compound & symmetry & system & functional & remark & result & experimental value \\
\hline
tetragonal Pb$_2$FeO$_2$F$_2$ & No. 139 & - & PET-OMat-S (machine-learned potential) & - & lowest optical phonon at the zone centre (negative if imaginary) -36.07 cm⁻¹ & - \\
3R-TaS2 & R3m & -1% biaxial strain in the (0001) plane & MS-PBEl & - & computed band gap 0.00 eV & - \\
trigonal Ti$_3$MoSi$_2$ & No. 164 & - & rev-vdW-DF2 & doubtful: it includes the strain energy of another functional's geometry & formation energy -0.57 eV per atom & - \\
trigonal AgGaS$_2$ & No. 156 & - & DFT-HSE06 & - & computed band gap 1.80 eV & AgGaS2 (I-42d): band gap = 2.75 eV (298 K) \\
LiGaSeS & I212121 & -0.75% biaxial strain in the (001) plane & DFT-PBEsol & - & static dielectric constant 8.3 & - \\
monoclinic La$_4$Se$_3$SCl$_4$ & No. 6 & - & PET-OMat-S (machine-learned potential) & - & volume 25.1 Å³ per atom & - \\
In4As3Sb & R3m & - & DFT-r2SCAN & - & volume 30.1 Å³ per atom & - \\
tetragonal V$_2$Co & No. 140 & - & DFT-PBEsol & without LO-TO splitting & highest zone-center phonon 395 cm⁻¹ & - \\
cubic HfPdCuIn & No. 216 & - & DFT-HSE06 & doubtful: it includes the strain energy of another functional's geometry & formation energy -0.57 eV per atom & - \\
monoclinic Li$_2$TlRhO$_4$ & No. 10 & - & DFT-PBEsol & - & lowest optical phonon at the zone centre (negative if imaginary) -145.2 cm⁻¹ & - \\
tetragonal ordered Hg$_{0.2}$Zn$_{0.8}$S & No. 82 & - & DFT-PBEsol & - & lowest optical phonon at the zone centre (negative if imaginary) 56.27 cm⁻¹; mean electronic relative permittivity 6.771; long-wavelength refractive index (mean over directions) 2.602 & - \\
monoclinic ordered Sc$_{0.25}$In$_{0.25}$Al$_{0.5}$N & No. 8 & - & DFT-PBEsol & - & shear modulus (Hill average) 136.7 GPa; Young's modulus (Hill average) 337.8 GPa; Poisson's ratio (Hill average) 0.235; longitudinal speed of sound in a polycrystal 8.473 km/s; transverse speed of sound in a polycrystal 4.985 km/s; elastic Debye temperature 759.0 K & - \\
trigonal Ga$_2$NAs & No. 156 & - & DFT-PBEsol & - & resistivity from phonons at 300 K (in the basal plane) 34.78 μΩ cm; resistivity from phonons at 300 K (along c) 63.17 μΩ cm; electron-phonon coupling constant λ 0.273; electrons' mean free path at 300 K 11.96 nm & - \\
tetragonal CsLiZnSe$_2$ & No. 119 & - & DFT-PBEsol & - & elastic Debye temperature 225.6 K & - \\
cubic VRuAuZn & No. 216 & - & DFT-HSE06 & - & density of states within about 0.2 eV of the Fermi level 0.188 states/eV per atom; spin polarisation near the Fermi level 32.98 %; largest spin moment on one atom 1.812 μB & - \\
hexagonal MoPt$_3$ & No. 194 & - & HISS & - & computed band gap 0.00 eV & - \\
tetragonal Zr$_2$AgSi & No. 123 & with the lattice vectors of Zr$_2$AgAl & DFT-HSE06 & - & density of states within about 0.2 eV of the Fermi level 0.689 states/eV per atom; mean Fermi velocity 4.055 10⁵ m/s & - \\
trigonal Nb$_3$ZrS$_5$Te$_3$ & No. 156 & - & rVV10 & - & lowest optical phonon at the zone centre (negative if imaginary) 18.10 cm⁻¹ & - \\
tetragonal LaAg$_2$Ga$_2$ & No. 139 & - & HSE12s & - & computed band gap 0.00 eV & - \\
Zr8Fe3Ni & P422 & - & DFT-HSE06 & - & density of states within about 0.4 eV of the Fermi level 0.635 states/eV per atom & - \\
cubic Laves phase TiCr$_2$ & - & +1% uniaxial deformation along [111] & DFT (LDA) & - & density of states within about 0.2 eV of the Fermi level 0.549 states/eV per atom; energy relative to the unstrained cell 0.612 meV/atom; uniaxial stress, positive in tension 2.124 GPa & - \\
orthorhombic InGa$_2$Zn & No. 47 & - & TM & doubtful: it includes the strain energy of another functional's geometry & formation energy 0.05 eV per atom & - \\
ilmenite-type NaNbO$_3$ & No. 148 & - & r2SCAN+D3(BJ) & - & computed smallest direct gap 4.595 eV & NaNbO3 (Pbcm): smallest direct gap = 4.45 eV (295 K, spectroscopic ellipsometry) \\
monoclinic Zr$_8$AgAuIn$_2$ & No. 12 & +2% equibiaxial strain in (001) & DFT-PBEsol & - & volume 21.2 Å³ per atom & - \\
Cs3TlCl4 & I4/mmm & - & PET-OMat-S+D3(BJ) (machine-learned potential) & - & formation energy -1.97 eV per atom & - \\
rhombohedral YTiN$_2$ & No. 166 & - & DFT-r2SCAN & - & lowest optical phonon at the zone centre (negative if imaginary) 168.7 cm⁻¹; resistivity from phonons at 300 K (in the basal plane) 23.39 μΩ cm; resistivity from phonons at 300 K (along c) 17.24 μΩ cm; electron-phonon coupling constant λ 0.517; electrons' mean free path at 300 K 5.586 nm & - \\
SrSi2-type BaSi$_2$ & - & +2% equibiaxial strain in (111) & DFT-HSE06 & without LO-TO splitting & highest zone-center phonon 357 cm⁻¹ & BaSi2 (orthorhombic, Pnma): highest zone-centre phonon = 486 cm⁻¹ (film, Raman microscopy) \\
Li2BeSiSe4 & I-4 & - & DFT-PBEsol & without LO-TO splitting & highest zone-center phonon 494 cm⁻¹ & - \\
Hf2ZrTa3Fe6 & Cmmm & - & PBEsol+DMFT & - & largest lasting moment of a d shell in the paramagnet 0.593 μB; largest instantaneous moment of a d shell 1.777 μB; mass enhancement of the quasiparticles 1.847 & - \\
hexagonal Mo$_2$Si & No. 189 & - & optB86b-vdW & - & volume 14.6 Å³ per atom & - \\
monoclinic AgIn$_2$Ga & No. 8 & - & optB88-vdW & doubtful & density of states within about 0.2 eV of the Fermi level 0.305 states/eV per atom; mean Fermi velocity 10.64 10⁵ m/s & - \\
hexagonal KBeP & No. 187 & - & DFT-PBEsol & - & lowest optical phonon at the zone centre (negative if imaginary) 129.1 cm⁻¹ & - \\